| Compound | Space group | Theory | Remark | Calculated VBM–CBM gap [eV] | experiment |
|---|---|---|---|---|---|
| TlLa2CuW4O16 | P1 | HSE06 | - | 3.24 | - |
| double perovskite Ba2YSbO6 | - | G0W0 with spin-orbit coupling | - | 6.35 | - |
| YAP (YAlO3) | - | TASK | - | 7.17 | - |
| Mg2Sn2(SO4)5(SeO4) | P1 | r²SCANh | - | 4.80 | - |
| LaNiO2 | P4/mmm | r2SCAN | - | 0.00 | - |
| LaSiBr | P-3m1 | HSE06 | - | 0.00 | - |
| YCuTe2 | P2/m | r²SCANh | - | 0.92 | YCuTe2 (low-temperature trigonal, P-3m1): band gap 0.6 eV (ceramic) |
| SrIr2O6 | P-31m | HSE06 | - | 1.35 | - |
| olivine-type Mg2SiS4 | - | HSE06 | - | 4.02 | - |
| Na3CuSe2 | R-3c | r²SCAN+rVV10 | - | 2.25 | - |
| TbTaO4 | C2/c | DD-r²SCANH | 4f levels left out | 6.68 | band gap 4.0 eV (optical transmittance) |
| GeIrSe | P2_1 | r2SCAN | - | 0.96 | - |
| BaMg11 | I4_1/amd | r2SCAN | - | 0.00 | - |
| Cs2MgBr4 | I4/mmm | HSE06 | - | 4.91 | - |
| La2SnTe | R-3m | HSE06 | - | 0.00 | - |
| LaGaOS2 | Pbcm | HSE06 | - | 3.04 | band gap 3.0 eV (diffuse reflectance) |
| Co3Pt7 | C2/m | r2SCAN | - | 0.00 | - |
| CaGaF5 | C2/c | HSE06 | - | 8.41 | - |
| Sm2Se2S | Cmcm | HSE06 | 4f levels left out | 1.13 | - |
| Ti16Sn3MoO40 | P1 | HSE06 | - | 1.60 | - |
| AgCdInS3 | C222_1 | r²SCAN+rVV10 | - | 0.94 | - |
| Cu2HgSnTe3S | Cm | HSE06 | - | 0.36 | - |
| Sn2Se3 | P-3m1 | r²SCAN+rVV10 | - | 0.00 | - |
| AuGeAs | C2 | HSE06 | - | 0.48 | - |
| Ca2LaAgF8 | I4/mmm | HSE06 | - | 5.55 | - |
| Ba3In2O5F2 | I4/mmm | HSE06 | - | 3.30 | - |
| CuAu-type InGaP2 | - | HSEsol | - | 1.81 | Ga0.5In0.5P (alloy, F-43m): band gap 1.98 eV |
| α-Hg2MoO4 | C2/c | DD-RSH-CAM with spin-orbit coupling | - | 2.98 | - |
| Ca3BN3 | P4/mmm | HSE06 | - | 1.35 | - |
| ScSbSe | P4/nmm | HSE06 | - | 0.00 | - |
| RbPaF6 | Cmme | r²SCAN+rVV10 | - | 4.59 | - |
| chalcopyrite CdSiAs2 | I-42d | HSE06 | - | 1.51 | band gap 1.6 eV (chalcopyrite, 298 K) |